Simulation summary

Task: estimate the LAK ΔSCF on r2SCAN geometries result for an O atom (bonded to 1 Si at 1.69 Å, 1 Al at 1.84 Å and 1 Ta at 2.23 Å; bonded to the added Si; 2.1 Å into the amorphous Al2O3 from the electrode's outer plane) at Si on Al's site (2.9 Å into the amorphous Al2O3 from the electrode's outer plane) in a stack of amorphous Al₂O₃ sandwiched between TaN(001) electrodes with 4.8 additional O atoms/nm² (remark: atoms' shifts narrowly missed their lab check; one small model of the interface; the stack has a lower, rebuilt form; the oxide's binding energies are probably too high).
Answer: O 1s BE (vs. E_F, calibrated to one measured line) 532.71 eV

Task: estimate the PBEsol ΔSCF on HSE06 geometries result for an O atom (bonded to 4 Hf at 2.11 to 2.59 Å; 4.5 Å from the defect's centre; 3.4 Å into the amorphous HfO2 from the other interface) at an O vacancy (charge +1; spin moment 1 μB; 4.1 Å into the amorphous HfO2 from the interface) in a stack of HfO₂ on Al₂O₃ (both amorphous) (remark: atoms' shifts narrowly missed their lab check; one small model of the interface; includes a wider rearrangement of the stack).
Answer: O 1s core-level shift in the initial-state approximation, relative to the average for atoms inside the amorphous HfO₂ in the absence of the defect 0.05 eV and final-state shift ΔE_FS(O 1s) vs. the mean line inside a-HfO₂ without the defect -0.15 eV

Q: What does DFT-r2SCAN give for Ru substituting for Mo at the coincidence interface of tetragonal MoSi2(110) with β-Si3N4(0001) (substituting for Mo 1.1 Å from the interface plane, one solute atom per 0.53 nm², matched at 3:1 surface cells, rotated by 29.9°, Si3N4 strained by 3.1% and 2.8%) (remark: not checked against measurements; an idealized interface, with no sites tried inside the Si3N4)?
A: The solute binding energy relative to a substitutional site in bulk MoSi₂, negative if bound is -2.11 eV.

Q: What does TASK give for N on O's site near the interface of SiO2 on the polar faces of Al0.25Ga0.75N (2.5 Å into the amorphous SiO2 from interface 2, the N face, (000-1), of Al0.25Ga0.75N against SiO2, at a site bonded to 2 Si) (remark: one site in one model; includes a wider rearrangement of the stack; not converged with the cell's size; the same calculation in HSE06 missed its lab check)?
A: The U_eff (q = +2) is -0.32 eV and the U_eff (q = +1) is 0.15 eV.

Q: What does DFT-r2SCAN give for a defect pair of an O vacancy and Ti replacing Mg in B1 magnesium oxide (most favourable atomic arrangement for each defect charge) (remark: the supercell may bias an open shell's anisotropy; not checked against measurements)?
A: The minimum dE_f/dε over defect orientations for biaxial tensile strain in the (001) plane, charge state 0 is -80 meV/%, the biaxial strain coefficient of the defect formation energy ((001) plane, tensile positive), highest value over all orientations, charge state 0 is -55 meV/%, the lowest slope of formation energy vs. tensile strain among defect orientations, uniaxial stress along [110], charge 0 is -38 meV/% and the strain derivative of the defect formation energy for uniaxial stress along [110] (tensile strain positive), charge state 0, maximum over defect orientations is -26 meV/%.

Task: estimate the r2SCAN+rVV10 result for a gain peak (mostly the C-H stretch of CH3 bonded to N; the lower in wavenumber of 2 such) in the infrared difference spectrum (after less before, reacting groups only, field normal to the surface, 20 cm-1 line width) of the step SiMe3(NMe2) → SiMe3* + NMe2* on bare rhodium (111) substrate (cell area 1.0 nm²) (remark: not checked against measurements; the product may have lower forms).
Answer: infrared intensity per cell of a single line as high as the gain peak 1.6 km/mol

Q: What does HSE06 on r2SCAN+rVV10 geometries give for an O vacancy at the 180° domain wall on (010) in polar orthorhombic (Pca2₁) HfO₂ (with the tetragonal pattern reversed and the polar layers in register, which is locally Pbca, at +1% biaxial strain across the polar axis, charge +2, defect at (0.25, 0.75, 0.25) of the non-polar parent's cell, 3-fold O site, one defect per 53 Å² of wall, wall moving with oxygen crossing the cation plane) (remark: not checked against measurements; uncorrected for its images' field, which can attract the wall)?
A: The energy barrier for the domain wall to step through the defect in the easier direction is 1.075 eV, the barrier to the wall stepping through the defect in the less favourable direction is 1.133 eV, the overall energy barrier for the domain wall to pass the defect, easier direction is 1.301 eV and the ΔE_barrier for the DW to pass the defect, overall, harder direction is 1.301 eV.

Q: What does PBEsol on HSE06 geometries give for Sr replacing Ga in wurtzite gallium nitride (P6₃mc, hexagonal) (charge 0, spin 1/2, about Cs symmetry, nucleus: Ga with 4 N at 1.93 to 1.95 Å, 3.29 Å from the atom with the most spin) (remark: the isotropic part lacks core polarization)?
A: The ⁶⁹Ga isotropic hyperfine coupling is -9.23 MHz and the b(⁶⁹Ga) (axial hf term, A∥ = a + 2b) is 0.41 MHz.

Q: What does r2SCAN+rVV10 give for the band of the O-H stretch of hydrogen-bonded OH bonded to Ga and In (one mode per cell) at the reacting site before the step O-H* + MoO2Cl2 → O-MoO2Cl* + HCl on a-InGaZnO₄ (6.9 OH/nm²) (cell area 1.2 nm²) (remark: one small patch, and a learned potential made the glass)?
A: The ⟨d⟩ of the stretching bonds is 0.983 Å, the Cartesian force constant of the bonded pair projected onto the bond axis is 40.0 eV/Å² and the H···O H-bond distance is 1.81 Å.

Q: What does LAK on r2SCAN geometries give for an In atom (bonded to 5 O at 2.08 to 2.25 Å) in amorphous indium gallium zinc oxide with an atomic ratio of In:Ga:Zn = 1:1:4 (defect-free, melt-quenched sample 5) (remark: such values missed their lab check, which had only other elements; a learned potential made the glass)?
A: The ¹¹⁵In nuclear quadrupole coupling constant (C_Q) is 158 MHz.

Task: estimate the DFT-HSE06 result for vanadium (V, which isn't a vacancy) on Hf's site in HfSiO4 (I41/amd) (charge 0, spin 1/2, about D2d symmetry, nucleus: Si with 4 O at 1.63 Å, 2.94 Å from the atom with the most spin, mean of 2 alike) (remark: the isotropic part lacks core polarization).
Answer: ²⁹Si Fermi contact term -2.71 MHz and b(²⁹Si) (A∥ = a + 2b) -0.68 MHz

Task: estimate the PBEsol on HSE06 geometries result for Cr replacing Sn in rutile tin dioxide (P4₂/mnm, tetragonal) (charge -1, spin 3/2, about D2h symmetry, nucleus: Cr with 6 O at 2.02 to 2.03 Å, part of the defect and with the most spin) (remark: not a gapped ground state in this method).
Answer: atomic spin population (Voronoi partitioning) 2.569 electrons

Q: What does HSE06 on r2SCAN geometries give for an O atom (bonded to 3 In and 1 Ga; 3.61 Å from the defect) at interstitial H (charge +1; as a hydroxyl; nearest metals Ga at 2.4 Å, In at 2.6 Å, Ga at 2.9 Å, In at 2.9 Å and In at 3.1 Å) in non-crystalline In-Ga oxide of metal composition In:Ga = 2:1 (remark: such values missed their lab check; a learned potential made the glass)?
A: The electric quadrupole coupling constant C_Q of the O-17 nucleus is 2.79 MHz.

Task: estimate the collision-limit rate theory on PBE0-D3(BJ)//ωB97X-D3(BJ) result for the gas-phase ligand exchange Ti(N(CH3)2)2Cl2 + BH3 → TiH(N(CH3)2)2Cl + BH2Cl (remark: not checked against measurements; no saddle was found, and the real rate may be far lower).
Answer: upper limit to log₁₀ k at 100 °C (high-pressure limit, k in cm³ molecule⁻¹ s⁻¹) -21.5, upper limit to log₁₀ k at 200 °C (high-pressure limit, k in cm³ molecule⁻¹ s⁻¹) -18.7, upper limit to log₁₀ k at 300 °C (high-pressure limit, k in cm³ molecule⁻¹ s⁻¹) -16.8 and upper limit to log₁₀ k at 400 °C (high-pressure limit, k in cm³ molecule⁻¹ s⁻¹) -15.5

Q: What does DFT-HSE06 give for interstitial H near the interface of Al2O3 on Si(001) (1.0 Å into the amorphous Al2O3 from interface 2, the lower (001) face of Si against Al2O3, bonded to 1 O at charge +1, bonded to 1 Si at charge -1) (remark: one site in one model; its rebonding leaves an atom further out short of a bond; its depth differs with its charge; this method missed its lab check)?
A: The U_eff (q = 0) is -2.55 eV.

Task: estimate the binary-encounter-Bethe (BEB) theory on G0W0 levels//ωB97X-D3(BJ) result for gaseous IrCl2Br2 (name: dibromodichloroiridium) (remark: not checked against measurements; a ground state's spin is unsure).
Answer: rate coefficient for ionization by electron impact (Maxwell–Boltzmann distribution, k_BT_e = 2 eV) 6.2e-16 m³/s, rate coefficient for ionization by electron impact (Maxwell–Boltzmann distribution, k_BT_e = 3 eV) 5.1e-15 m³/s, rate coefficient for ionization by electron impact (Maxwell–Boltzmann distribution, k_BT_e = 5 eV) 3.3e-14 m³/s and rate coefficient for ionization by electron impact (Maxwell–Boltzmann distribution, k_BT_e = 10 eV) 1.6e-13 m³/s

Task: estimate the DFT-r2SCAN result for Ga segregant at the Ta-terminated Cu(111)/WC-type TaN(0001) coincidence interface (1 solute per 0.66 nm², 4:3 surface unit cell match, twist angle 30°, TaN strain -0.6% and -0.6%) (remark: not checked against measurements; an idealized interface, with no sites tried inside the TaN; the host has moments that may be an artifact; the conductor would break within itself first).
Answer: surface segregation energy, substitutional solute in bulk Cu to the TaN fracture surface, negative if bound -0.34 eV

Q: What does optB88-vdW//rev-vdW-DF2 give for the reaction NH₂* → NH* + H* on Mo(321) precovered with 14.4 NH per nm² (surface cell area 1.11 nm²) (remark: the same calculation in rev-vdW-DF2 missed its lab check on clean surfaces' barriers; the barrier may be too high, as the path starts above the reactants' lowest state; the layer rearranges into a higher form than its reference, and a lower one may exist; the search may have missed a lower arrangement of the layer)?
A: The E_TS − E_IS, with the adsorbed reactant as initial state is 1.78 eV, the reverse activation energy relative to the separately adsorbed products is 1.65 eV and the E_TS(covered) − E_TS(clean), both relative to the gas phase is 1.08 eV.

Q: What does ωB97X-D3(BJ) give for the gas-phase protolysis TaH(NH2)2Cp2 + NH3 → Ta(NH2)3Cp2 + H2?
A: The length of the reacting Ta–H bond in the first reactant is 1.76 Å, the Ta–H Mayer bond order in the first reactant (reacting bond) is 0.91, the atomic charge of Ta in the first reactant from Hirshfeld population analysis is 0.50 e, the r(H-N) for the reacting bond of reactant 2 is 1.01 Å and the H-N Mayer BO (reacting bond, reactant 2) is 1.00.

Task: estimate the r2SCAN on HSE06 geometries result for a defect pair of F replacing O and F replacing O in rutile titanium dioxide (charge +1, spin 1/2, about C1 symmetry, nucleus: O with 3 Ti at 1.86 to 2.04 Å, 2.04 Å from the atom with the most spin) (remark: this charge is never the stable one; the sign means little, as η is near 1).
Answer: nuclear quadrupole coupling constant of ¹⁷O -1.21 MHz

Task: estimate the PBE0-D3(BJ) on r2SCAN+rVV10 geometries result for the reaction Si-H + H2S → Si-SH + H2 of one molecule with one Si-H bond in hydrogenated amorphous Si network (H₁₂Si₁₀₈) in which 10% of the atoms are H (reacting bond 1.49 Å long, chosen for a low transition-state energy, attacked atom Si bonded to 1 H and 3 Si, leaving atom H bonded to 1 Si) (remark: barely checked against measurements; a learned potential made the glass; other bonds change too; some cells of the glass have a lower form; probably about 0.2 eV too low, to judge by coupled cluster on molecules).
Answer: saddle-point energy (isolated molecule + pristine glass taken as zero) 0.99 eV

Task: estimate the RPBE result for a defect pair of an Al vacancy and a N interstitial in ZrAl (Cmcm, orthorhombic) (in a hole beside the vacant site) (remark: not checked against measurements).
Answer: formation energy relative to that of off-center N on Al's site -0.08 eV, formation energy above that of the most favorable N site, at the Zr-rich extreme where the formation energy of a native defect falls to zero 0.83 eV, formation energy above that of the most favorable N site, at the Al-rich extreme where the formation energy of a native defect falls to zero 2.02 eV and relative formation energy of N (most stable site = 0) at chemical potentials midway between the two limits 1.42 eV

Q: What does r2SCAN on HSE06 geometries give for Hf on Al's site next to S on N's site in wurtzite AlN (P63mc) (charge +1, spin 1/2, about Cs symmetry, nucleus: N with 3 Al at 1.86 to 1.88 Å and 1 Hf at 2.11 Å, 2.11 Å from the atom with the most spin) (remark: in a test radical the isotropic part was over 25% off the all-electron value)?
A: The ¹⁴N isotropic hyperfine coupling constant is 1.30 MHz and the ¹⁴N dipolar HFCC A_dip (A∥ = A_iso + 2A_dip) is 2.10 MHz.

Task: estimate the r2SCAN+rVV10 result for the reaction ZrH* + F* + H2(g) → ZrH2* + HF(g) at the added Zr atom (originally bonded to 6 F) on β-ZrF₄(100) with one added ZrF₄ unit (1.54 nm² surface cell) (remark: not checked against measurements).
Answer: ΔE_rxn for the ligand-uptake step 1.78 eV

Task: estimate the r2SCAN+rVV10 on rescaled r2SCAN geometries result for the V_N–C complex in hafnium nitride (HfN) (Fm3̄m, cubic) (C with 6 Hf neighbors, incl. vacancy formation, μ_C from diamond, μ_N from pure N) (remark: not checked against measurements).
Answer: E_sol (no ZPE) 1.19 eV

Task: estimate the LAK ΔSCF on r2SCAN geometries result for the metal atom (of those within 4 Å) whose 1s level changes most at interstitial H (charge +1) in amorphous indium gallium zinc oxide with an atomic ratio of In:Ga:Zn = 3:1:2 (remark: not checked against measurements; a learned potential made the glass; some sites include a lasting rearrangement of the glass).
Answer: dispersion (1 s.d.) of zinc 2p core-level shifts among the 11 such sites occupied by zinc 0.36 eV

Q: What does DFT-r2SCAN give for F trapped at a vacancy of N in VN (P-6m2) (F next to 6 V and 8 N) (remark: not checked against measurements)?
A: The binding energy of interstitial fluorine to the vacancy excluding ZPE (positive for attraction) is 5.61 eV and the E_bind(F_i–vacancy) incl. ZPE (attraction positive) is 5.66 eV.

Task: estimate the RPBE on rescaled PBEsol geometries result for the (221) surface plane of platinum (Pt) (Fm3̄m, cubic) (unreconstructed (111) vicinal) (remark: not checked against measurements).
Answer: work function Φ 5.29 eV
When Pt (Fm-3m) is measured, the work function is 5.65 eV (photoelectric effect and contact potential difference).

Task: estimate the DD-r2SCAN result for a defect pair of Zn replacing Al and Mg replacing Al in α-aluminum oxide (most favourable atomic arrangement for each defect charge) (remark: the supercell may bias an open shell's anisotropy; not checked against measurements).
Answer: biaxial strain coefficient of the formation energy, (001) plane, tensile strain positive, charge state q = 0 -275 meV/%, lowest slope of formation energy vs. tensile strain among defect orientations, uniaxial stress along [100], charge 0 -120 meV/% and strain derivative of the defect formation energy for uniaxial stress along [100] (tensile strain positive), charge state 0, maximum over defect orientations -54 meV/%

Q: What does r2SCAN with semicore states give for an In atom (bonded to 6 O at 2.11 to 2.47 Å) in amorphous In-Ga-Zn oxide (In:Ga:Zn = 4:1:1) (defect-free, quenched sample 7) (remark: such values missed their lab check, which had only other elements; a learned potential made the glass)?
A: The ¹¹⁵In nuclear quadrupole coupling constant (C_Q) is 193 MHz.

Task: estimate the ωB97M-V//ωB97X-D3(BJ) result for the unimolecular decomposition of the isolated, weakly bound Fe(CO)₄(N₂)⁻ complex to Fe(CO)₃(N₂)⁻ and CO (remark: not checked against measurements; the double hybrid and the other functionals disagree).
Answer: E_diss at 0 K 1.20 eV

Q: What does HSE06 (relaxed in HSE06) + transition-state theory with r2SCAN prefactors give for interstitial H in amorphous In-Sb oxide (In:Sb = 5:1) (mean over sites) (remark: a learned potential made the glass; not checked against measurements; in r2SCAN it would probably ionise first at some sites)?
A: The log10(k/s⁻¹) of the lowest-barrier metal-to-metal H hop at 100 °C, q = -1 is 5.9, the log10(k/s⁻¹) of the lowest-barrier metal-to-metal H hop at 250 °C, q = -1 is 7.9 and the log10(k/s⁻¹) of the lowest-barrier metal-to-metal H hop at 400 °C, q = -1 is 9.1.